DFT results

compound, symmetry, system, functional, remark, result, observed
NdZn3As3, "Ama2, #40", -, DFT-HSE06, 4f levels left out, calculated VBM–CBM gap 0.53 eV, -
Tl2PbZrS4, "C2/c, #15", -, G₀W₀@r²SCAN (with r²SCAN's spin-orbit coupling added), -, calculated minimum direct band gap (G0W0+SOC) 2.42 eV; calculated G0W0+SOC direct–fundamental gap difference 0.89 eV, -
Cs12Pb11CrBr24Cl12, "P-1, #2", -, DFT-r2SCAN, -, E_f -1.58 eV/atom, -
V3Si2O8, P21/c, -, DFT-HSE06, -, calculated VBM–CBM gap 0.70 eV, -
CdCN2, I-42d, -, DFT-HSE06, -, calculated minimum direct band gap 4.09 eV; calculated energy gap including spin-orbit interaction 3.77 eV, -
AgAlTeSe, "Cc, #9", -, r²SCAN+rVV10, -, E_f -0.54 eV/atom, -
Cu3AsSe4, P-43m, (110) surface, RPBE, -, H adsorption energy (RPBE) -0.05 eV; Cl adsorption energy (RPBE) 0.22 eV; ΔE_H* − ΔE_Cl* (RPBE) -0.27 eV, -
V6GeSi, Pm-3, -, DFT-PBEsol, -, modulus of rigidity 61 GPa; Young's modulus E 167 GPa, -
BaPd3Tl2, "P6mm, #183", -, DFT-r2SCAN, -, net magnetization 0.00 μ_B/atom, -
calcite-type VBO3, -, -, DFT-HSE06, -, mean atomic volume 8.9 Å3/atom, volume = 8.64 Å³/atom (diffraction)
La2Ni2Bi, Cmmm, (010) surface, the study of adsorption in HSE06 (starting from r²SCAN's structures), -, ΔE_ads(OH) at the HSE06 level -1.18 eV; hybrid-DFT (HSE06) adsorption energy for *Cl -2.02 eV; HSE06 adsorption energy of Cl relative to that of OH -0.844 eV, -
Mo3N2, "R-3m, #166", -, r²SCAN+rVV10, -, elongation of the Wulff shape 1.04; Wulff shape flatness 1; relative area of the most exposed facet family in the Wulff construction 22 %; mean specific surface energy of the Wulff polyhedron 3.15 J/m2; E_f of a 5 nm nanoparticle -0.211 eV/atom; Wulff crystal sphericity 0.97, -
YZrGa, "I4/mmm, #139", -, DFT-r2SCAN, -, mean atomic volume 23.8 Å3/atom, -
(010)-oriented Al3AsTe3 surface, "Cm, #8", -, the study of adsorption in HSE06+D4 (starting from r²SCAN+rVV10's structures), at this coverage, energy change on hydrogen adsorption using the HSE06 hybrid functional with Grimme's D4 dispersion 0.62 eV, -
Zr3CdC2, "P6_3/mmc, #194", -, DFT-r2SCAN, -, modulus of rigidity 70 GPa; Young's modulus E 179 GPa, -
PbCu2SiS4, P3221, -, DFT-r2SCAN, -, calculated density 5.10 g/cm^3; decomposition energy (negative if stable) 16 meV/atom; cohesive energy Ec 3.96 eV/atom, "PbCu2SiS4 (α, trigonal): density = 5.0664 g/cm³ (calculated from X-ray cell)"